Calculated properties

Within PBE0, antiferroelectric orthorhombic sodium niobium oxide (space group #57) is found to have a ΔH$_{f}$ of -2.60 eV per atom. As measured, it has a formation enthalpy of -1315.9 kJ/mol (298 K). Within PBE, Heusler SnCuRh$_{2}$ (space group #225) is found to have a ΔH$_{f}$ of -0.33 eV per atom. B2 YIr (space group Pm-3m) was studied in revPBE, where its atomic volume equals 20.5 A^3/atom. Experiment gives it a volume of 19.65 Å³/atom (diffraction). cubic In$_{3}$Ce (space group #221) was studied in rVV10, where its ΔH$_{f}$ equals -0.41 eV per atom. Experiment gives In3Ce (Pm-3m) a formation enthalpy of -0.5191 eV/atom (AuCu3 type, 298 K, DTA). Within HSE06, corrected for spin-orbit coupling, orthorhombic SnZrS$_{3}$ (space group #62) is found to have a computed smallest direct band-gap energy E$_{g}$,dir of 1.72 eV. Experimentally, SnZrS3 (Pnma) has a band gap of 1.21 eV (powder, optical measurement). Within r2SCAN, Ruddlesden-Popper strontium orthotitanate (remark: without LO-TO splitting) is found to have a highest Γ-point phonon frequency of 564 1/cm. In the lab, it shows a highest zone-centre phonon of 578 cm⁻¹ (powder, Raman). rock-salt rubidium fluoride was studied in vdW-DF-cx, where its c$_{33}$ equals 58.1 GPa, its c$_{44}$ equals 10.0 GPa and its c$_{66}$ equals 10.0 GPa. As measured, it has a C44 of 9.25 GPa (NaCl structure, single crystal, 298 K, adiabatic, ultrasonic). monoclinic In$_{2}$Li$_{2}$GeSe$_{6}$ (space group #9) was studied in r2SCAN, where its ΔH$_{f}$ equals -0.84 eV per atom. antifluorite Be2B (space group Fm-3m) was studied in HSEsol, where its atomic volume equals 7.8 A^3/atom. In the lab, it shows a volume of 8.49 Å³/atom (diffraction). B1 calcium telluride was studied in r2SCAN+rVV10, where its ΔH$_{f}$ equals -1.93 eV per atom. As measured, it has a formation enthalpy of -65 kcal/mol (NaCl type, 298 K). Within revPBE+D3, NbCo3 (space group P63mc) is found to have a magnetic moment of 0.48 Bohr magnetons per atom. As measured, NbCo3 (C15, Fd-3m) has a saturation moment per atom of 0.128 μB. orthorhombic antimony(III) fluoride (space group #40) was studied in LAK, where its a equals 7.336 Å, its lattice constant b equals 7.409 Å and its c-axis length equals 4.748 Å. When SbF3 (Ama2) is measured, a = 7.26, b = 7.46, c = 4.95 Å (single crystal, single-crystal diffraction, on the paper's own axes). Within r2SCANh, rhombohedral zinc germanate is found to have a computed smallest direct band-gap energy E$_{g}$,dir of 3.73 eV. In experiments on it, the band gap is 4.68 eV. cubic Pt$_{3}$Ho (space group #221) (r2SCAN-optimized structure) was studied in RPA, where its ΔH$_{f}$ equals -1.09 eV per atom. Within r2SCAN, cadmium silicon phosphide chalcopyrite is found to have a computed smallest direct band-gap energy E$_{g}$,dir of 1.62 eV. In experiments on it, the smallest direct gap is 2.65 eV (298 K). Within r2SCAN+D4, tetragonal Ti$_{2}$Na$_{2}$As$_{2}$O (space group #139) is found to have an a of 4.057 Å and a c-axis length of 15.148 Å. As measured, Ti2Na2As2O (I4/mmm) has a = 4.081, c = 15.331 Å (anti-K2NiF4 type, 310 K, powder neutron diffraction).